Calculated properties

Experimentally, LiCoO2 (R-3m) has a volume of 8.06 Å³/atom (diffraction). Calculations on HT-LiCoO2 with r²SCAN yield a V/N of 8.0 Å^3/atom.

With r²SCAN, we obtain for SrCaCdF6 [P4/nmm] a V/N of 14.2 Å^3/atom.

As measured, LiPN2 (I-42d) has a volume of 9.31 Å³/atom (diffraction). With r²SCAN, we obtain for LiPN2 [I-42d] a V/N of 9.3 Å^3/atom.

Calculations on La10Os7Ir3Si10 [Pmm2] with r²SCAN yield a V/N of 21.6 Å^3/atom.

With r²SCAN, we obtain for SrHfTeO6 [P312] a V/N of 14.7 Å^3/atom.

With r2SCAN+rVV10, we obtain for Li2Mo3Te4 [R3] a V/N of 22.8 Å^3/atom.

With r2SCAN+rVV10, we obtain for Pb2MoO4(SO4) [I-4] a V/N of 14.0 Å^3/atom.

Calculations on ZnH(OH) [Pna21] with r²SCAN yield a V/N of 9.9 Å^3/atom.

Calculations on Gd2ZrO5 [Cmcm] with r²SCAN yield a V/N of 16.2 Å^3/atom.

With r²SCAN, we obtain for Ba2LaReO6 [P21] a V/N of 16.1 Å^3/atom.

Calculations on Ag8C31N24S [P1] with r2SCAN+D4 yield a V/N of 15.1 Å^3/atom.

Calculations on Al2CS [P-3m1] with r2SCAN+rVV10 yield a V/N of 15.4 Å^3/atom.